- epsilon-V4Ag2O11 in C2/m, no. 12: hybrid DFT (HSE06) calculated smallest direct band-gap energy Eg,dir 2.50 eV, crystal density 4.74 g/cm³, formation energy ΔEcp relative to the most competing phases 25 meV atom⁻¹
- Bi8Pd3Rh(110) surface in P2/m, no. 10: r²SCAN+rVV10 work function φ 4.4 eV
- wurtzite LiCl: DFT (r2SCAN) average volume per atom 20 Å^3/atom; vs observed: LiCl (Fm-3m): volume 17.00 Å³/atom (diffraction)
- Al4Sc4O11 in P1, no. 1: phonons at Γ and the response to a field (r²SCAN) low-frequency dielectric constant used as input to AMSET 19.3, ħω_po 79 meV
- calcite-type InBO3 in R-3c, temperature: 300: hybrid DFT (HSE06) lattice part of the thermal conductivity parallel to c at 300 K (Boltzmann transport theory, HSE06 hybrid DFT) 16.06 W/m·K
- HfAg2Cs2S4 in P42/mcm, no. 132: r²SCAN+rVV10 modulus of elasticity in shear 15 GPa, tensile modulus 39 GPa
- orthorhombic CdCu2GeS4: derived from AMSET without the carriers' screening of phonons (r²SCAN's bands fitted to HSE06's, with spin-orbit coupling), and from the phonons' Boltzmann equation (r²SCAN) maximum figure of merit zT under electron doping at 300 K based on the computed lattice thermal conductivity 0.0273
- TlMgY in P-62m, no. 189: DFT (r2SCAN) total magnetic moment per atom 0.0 Bohr magnetons per atom
- defect chalcopyrite In2CdSe4: PBEsol, with HSE06's band energies product of the hole mobility and the 3/2 power of the relative DOS effective mass 25 cm² V⁻¹ s⁻¹, hole mobility perpendicular to the c axis in a tetragonal, trigonal or hexagonal crystal 59 cm² V⁻¹ s⁻¹
- defect chalcopyrite Al2HgS4: hybrid DFT (HSE06) calculated smallest direct band-gap energy Eg,dir 3.29 eV
- Ga4Sr in I4/mmm, no. 139: DFT (r2SCAN) crystal density 5.81 g/cm³, E_coh 3.11 eV/atom, DOS(EF) 0.185 per eV per atom
- NbTaO2N2 in P21, no. 4: DD-r²SCANH with spin-orbit coupling calculated bandgap energy 2.9 eV
- PtAgAsS2 in Cmc21, no. 36: hybrid DFT (HSE06) calculated bandgap energy 0.7 eV
- Mg4MnTe5 in I-4: HSE06, on the structure from r²SCAN+rVV10 high-frequency dielectric constant 5.15
- Sc2ZnO4 spinel: DD-RSH-CAM with spin-orbit coupling calculated bandgap energy 6.4 eV
- Ni2Co3Y in P6/mmm, no. 191: DFT (r2SCAN) largest site-resolved magnetic moment 1.87 Bohr magnetons, saturation magnetization 0.83 T, unsigned degree of spin polarisation at EF 65 %, min(E_non-FM) − EFM 44 meV per magnetic atom